{"compound": "Zn6Se2STe3", "space_group": "P31m, No. 157", "method": "DFT-PBE", "hole effective mass (harmonic mean over directions) [m_0]": 0.208, "Hill-averaged shear modulus GH [GPa]": 24.20, "Young's modulus (Voigt–Reuss–Hill average) [GPa]": 62.44, "maximum zone-centre vibrational frequency of the computational cell [cm⁻¹]": 277.7, "energy relative to the composition-weighted average of Zn2SeTe and Zn2STe in their P3m1 forms [meV per atom]": -1.277}
{"compound": "GeSc2S4", "space_group": "I-4m2, No. 119", "system": "(100) surface plane, d_slab = 5.2 Å", "method": "DFT-PBEsol", "mean nearest-neighbor separation [Å]": 2.427, "film thickness measured between the outermost atomic centers [Å]": 3.399, "smallest interatomic separation [Å]": 2.412}
{"compound": "4H-SnS2", "system": "atomically thin sheet, 3 ML", "method": "PBE+D3(BJ)", "IP [eV]": 6.66, "experiment": "SnS2 (P-3m1): ionisation energy 6.54 eV"}
{"compound": "B2CSe", "system": "sheet", "method": "DFT-PBE", "cell length a [Å]": 2.966, "mean nearest-neighbor separation [Å]": 1.746, "thickness d from the bottommost to the topmost atom [Å]": 2.814, "average distance from Se to its 3 nearest neighbors [Å]": 2.007}
{"compound": "Zr3HfSi4S4", "space_group": "I4mm, No. 107", "method": "DFT-PBE", "remark": "doubtful", "Hill-averaged shear modulus GH [GPa]": 83.18, "Young's modulus (Voigt–Reuss–Hill average) [GPa]": 204.4, "isotropic Poisson ratio (VRH)": 0.229, "longitudinal wave velocity of the polycrystalline aggregate [km/s]": 6.489, "transverse sound velocity vt of the polycrystalline aggregate [km/s]": 3.847, "elastic-constant Debye temperature TD [K]": 492.8}
{"compound": "chalcopyrite GaCuSe2", "system": "(110) surface plane, d_slab = 3.9 Å", "method": "PW91", "remark": "doubtful: it includes the strain energy of another functional's geometry", "surface energy σ [J/m2]": 0.34}
{"compound": "ZnSe", "system": "(110) surface plane, d_slab = 10.0 Å", "method": "PBE0@PBE", "electron affinity χ [eV]": 3.21, "experiment": "electron affinity 4.12 eV ((110) face, photoemission ionisation energy minus band gap)"}
{"compound": "InI", "space_group": "Cmcm", "system": "(001) surface, 11.7 Å film", "method": "DFT-PBE", "electron affinity χ [eV]": 3.44}